Calculated properties

HSE06 run on PdP2O6 (Pmna), -1.5% uniaxial strain along [100] finished: volume = 14.2 Å3/atom; vs experiment: unstrained PdP2O6 (Pmna): volume 13.41 Å³/atom (diffraction)
PBEsol run on V3Li (Cmmm) finished: volume = 13.6 Å3/atom
PBEsol run on monoclinic hafnium molybdate (C2/c), +2% biaxial strain in the (001) plane finished: volume = 13.1 Å3/atom
PBEsol run on Zr2CrMn2Fe (C2/m) (remark: doubtful) finished: volume = 14.0 Å3/atom
SevenNet-l3i5 (machine-learned potential) run on CuAl2-type RhZr2 finished: volume = 20.3 Å3/atom
EAM (force field) run on Pd3AgCu2 (P-3m1) finished: volume = 14.3 Å3/atom
r2SCAN run on Pt4GaGe (P4/mmm) finished: volume = 16.4 Å3/atom
EAM (force field) run on Ti2CuAl3 (R-3m), +2.25% biaxial strain in the (11-20) plane (remark: doubtful: it relaxed to a cell whose proportions differ from the given one's by over 8%) finished: volume = 16.6 Å3/atom
LDA run on cubic barium fluoride, started as C2/m finished: volume = 18.6 Å3/atom; vs experiment: volume 19.86 Å³/atom (diffraction)
PBEsol run on Be2Zn3S2Te3 (R3m) finished: volume = 22.2 Å3/atom
r2SCAN run on kesterite Ag2ZnSnTe4 finished: volume = 32.2 Å3/atom
HSE06 run on Sc2Co3Ga (R-3m), +0.5% uniaxial strain along [1-100] finished: volume = 13.9 Å3/atom
SCAN+rVV10 run on CaFe2Si2 (I4/mmm), +2% uniaxial strain along [100] finished: volume = 15.4 Å3/atom
r2SCAN+rVV10 run on Ta2NiPdAl2 (C2/m) finished: volume = 14.5 Å3/atom
r2SCAN run on MgPt3Ag2 (P-3m1) finished: volume = 16.0 Å3/atom
LDA run on selenium (C2) finished: volume = 23.0 Å3/atom; vs experiment: Se (P21/c): volume 29.81 Å³/atom (299 K, diffraction)